Calculated properties

Crystal & Symmetry & System & Functional & Remark & Result & experiment \\
\hline
wurtzite BN & - & (11-20)-plane biaxial strain: +1.6%, cell clamped out of plane & HSE06@PBE & - & calculated smallest direct gap 9.755 eV & BN (hexagonal (h-BN), P63/mmc): smallest direct gap 6.4 eV (film, 300 K, photocurrent spectroscopy) \\
SnGeO4 & I-4m2 & -1.2% uniaxial strain along [001] & PBE & - & lattice constant a 3.937 Å; lattice constant c 9.699 Å; density 5.641 g/cm³; mean distance to the nearest neighbour 1.942 Å; shortest distance from Ge to its first shell of neighbours 1.872 Å; longest distance from Ge to its first shell of neighbours 1.997 Å & - \\
Ga3AlNSb3 & P3m1 & - & SevenNet-l3i5 (machine-learned potential) & - & volume 25 Å³ per atom & - \\
AlInCdO$_4$ & Imma & - & vdW-DF & doubtful & hole mass (harmonic mean over directions) 1.464 m_e & - \\
Zn$_2$MgO$_3$ & I-4m2 & -2.4% (001) biaxial strain & HSE06 & - & calculated smallest direct gap 3.163 eV & Zn2MgO3 (alloy, P63mc): band gap 3.99 eV (film, optical transmission) \\
Mo$_2$WC$_3$ & P-6m2 & +1% [1-100] uniaxial strain & r²SCAN & - & density of states within about 0.2 eV of the Fermi level 0.186 states/eV per atom; energy relative to the unstrained cell 1.886 meV/atom; uniaxial stress, positive in tension 5.885 GPa & - \\
GaAlAs2 & Cm & P1 order & PBEsol & doubtful: it includes the strain energy of another functional's geometry & formation energy -0.4 eV per atom & - \\
ZnCdCu$_2$O$_4$ & P4/mmm & - & PW91 & - & density of states within about 0.2 eV of the Fermi level 0.490 states/eV per atom & - \\
MgPbSeTe & P3m1 & - & LDA & - & calculated smallest direct gap 1.204 eV & - \\
In2GaSb3 & Pm & +1.5% uniaxial strain along [001] & PET-OMat-S (machine-learned potential) & - & energy relative to the unstrained cell 1.534 meV/atom; uniaxial stress, positive in tension 0.967 GPa & - \\
GaAlB$_2$N$_4$ & Amm2 & -1% [001] uniaxial strain & r²SCAN & - & hole mass (harmonic mean over directions) 0.618 m_e; energy relative to the unstrained cell 1.144 meV/atom; uniaxial stress, positive in tension -4.255 GPa & - \\
FeCo & Imma & - & PBEsol & - & magnetic moment 2.2 μB per atom & FeCo (CsCl type (B2), Pm-3m): saturation moment per atom 2.35 μB (atomically ordered) \\
HfO$_2$ & P3$_2$21 & - & PBEsol & - & formation energy -3.3 eV per atom & HfO2 (phase not stated): formation enthalpy -271 kcal/mol (298 K) \\
Ba$_2$SiN$_2$Cl$_2$ & C2/m & constrained to the Sr$_2$SiN$_2$Cl$_2$ lattice & HSE06 & - & calculated smallest direct gap 4.511 eV & - \\
face-centered cubic Cu & - & +1.6% (001) biaxial strain & CHGNet 0.3.0 (machine-learned potential) & - & volume 12 Å³ per atom & unstrained Cu (Fm-3m): volume 11.81 Å³/atom (diffraction) \\
LuLaO$_3$ & P3m1 & - & SevenNet-l3i5 (machine-learned potential) & - & lowest optical phonon at the zone centre (negative if imaginary) 89.51 cm⁻¹ & - \\
NbGaCGe & R3m & - & PBEsol & - & formation energy 0.4 eV per atom & - \\
Al$_3$AsSb$_2$ & Imm2 & - & PBE & doubtful & electron effective mass 0.10 electron masses & - \\
zinc-blende ZnSe & F-43m & -0.5% biaxial strain in the (001) plane & PBE & - & volume 23 Å³ per atom & unstrained ZnSe (F-43m): volume 22.55 Å³/atom (diffraction) \\
CoBr2 & - & sheet, +0.8% uniaxial strain along a shortest lattice vector & PBEsol & - & work function 5.7 eV & - \\
AuPtLa$_2$ & Amm2 & - & PBEsol & - & lattice constant a 4.600 Å; lattice constant b 3.945 Å; lattice constant c 11.20 Å; density 10.95 g/cm³; mean distance to the nearest neighbour 3.045 Å; shortest distance from Pt to its first shell of neighbours 3.033 Å & - \\
Ag$_3$Pt & Pm-3m & +1.5% (001) biaxial strain & r²SCAN & - & calculated band gap 0.0 eV & - \\
Li$_5$NCl$_2$ & R-3m & +0.75% [1-100] uniaxial strain & r²SCAN & - & lowest optical phonon at the zone centre (negative if imaginary) 103.5 cm⁻¹; mean electronic relative permittivity 3.381; long-wavelength refractive index (mean over directions) 1.839 & - \\
PtIrO$_4$ & P-3m1 & +1.6% (0001) biaxial strain & r2SCAN+rVV10 & - & volume 12 Å³ per atom & - \\